Compound & Space group & Case & Functional & Remark & Result & expt. \\
\hline
Hf3SiC & Pm-3m & - & PBEsol & doubtful; without LO-TO splitting & highest Γ-point phonon frequency 616 1/cm & - \\
Cu2TeCl6 & R-3 & - & BEEF-vdW & - & formation enthalpy -0.64 eV per atom & - \\
Ge2Si & Imma & - & PBEsol & doubtful: it relaxed to a cell whose proportions differ from the given one's by over 8% & atomic volume 21.8 Å³/atom & - \\
In3Al2As3Sb2 & R3m & - & PET-OMat-S+D3(BJ) (machine-learned potential) & - & bulk modulus K 53 GPa & - \\
CaSO4 & Cmcm & - & r2SCAN & - & atomic volume 13.8 Å³/atom & volume = 12.72 Å³/atom (diffraction) \\
Zn2SnSiSb2P2 & P1 & - & GW (G0W0@HSE06) & - & calculated band gap 1.34 eV & - \\
stannite ZnCu2GeS4 & I-42m & -1.5% equibiaxial strain in (001) & r2SCAN & - & total energy per atom referenced to zero strain 2.716 meV atom⁻¹; direction-averaged in-plane stress σip (positive for tension) -1.595 GPa & - \\
PtTiS4 & P-3m1 & - & rVV10 & - & C44 16.51 GPa; Poisson's ratio (Voigt–Reuss–Hill average) 0.241 & - \\
Ga4Co6VMn & C2/m & - & PBEsol+DMFT & - & maximum long-time d-shell magnetic moment in the paramagnetic phase 3.294 μB; max. instantaneous d moment 3.501 μB & - \\
Sc3Ti3Ru2Al4 & I4/mmm & +4.5% shear strain between [100] and [001] & PET-MAD-S 1.6 (machine-learned potential) & without LO-TO splitting & highest Γ-point phonon frequency 348 1/cm & - \\
RuCr4 & I4/m & +1% equibiaxial strain in (001) & PET-OMAD-S (machine-learned potential) & - & atomic volume 11.8 Å³/atom & - \\
ZnMg3Ca2 & R-3m & - & PET-OMAD-S (machine-learned potential) & - & formation enthalpy -0.13 eV per atom & - \\
GdAgO & P4/nmm & - & HISS & - & lowest zone-centre optic mode frequency (negative when imaginary) 40.99 1/cm & - \\
RbAg2Cl3 & Immm & - & GAM & - & formation enthalpy -1.08 eV per atom & - \\
BiMgCa2As & Cmc21 & - & HSE06 & - & calculated minimum direct energy gap 1.488 eV & - \\
Al2ZnS4 & P-42m & - & DD-RSH-CAM & - & calculated band gap 4.73 eV & Al2ZnS4 (Fd-3m): band gap = 3.5 eV (single crystal, 300 K, optical absorption edge) \\
RuCoNbSi2 & I-4m2 & constrained to the NbCoNiSi2 lattice & HSE06 & doubtful: the cells may be in different spin or electronic states, so their differences needn't come from the stated change; without LO-TO splitting & highest Γ-point phonon frequency 586 1/cm & - \\
MgZn2O3 & I4/mmm & -1.6% biaxial strain in the (001) plane & PET-MAD-S 1.6 (machine-learned potential) & - & total energy per atom referenced to zero strain 4.573 meV atom⁻¹; direction-averaged in-plane stress σip (positive for tension) -4.974 GPa & - \\
ZnBa2SeO6 & Fm-3m & +1.2% equibiaxial strain in (001) & vdW-DF3-opt1 & - & calculated band gap 0.00 eV & - \\
RbLiPtF6 & P312 & - & SOGGA & - & formation enthalpy -2.11 eV per atom & - \\
AgScBaSe3 & Cmcm & constrained to the BaYAgSe3 lattice & r2SCAN & without LO-TO splitting & highest Γ-point phonon frequency 214 1/cm & - \\
CuSbS & Pmn21 & - & PET-OMat-S (machine-learned potential) & - & lowest zone-centre optic mode frequency (negative when imaginary) 68.20 1/cm & - \\
Ga4MgAgLa & P4/mmm & - & HSE06 & - & lowest zone-centre optic mode frequency (negative when imaginary) 52.09 1/cm & - \\
TaSi2 & Cmcm & constrained to the HfSi2 lattice & LDA & - & D(E) averaged from about 0.2 eV below to about 0.2 eV above EF 0.444 states/eV per atom & - \\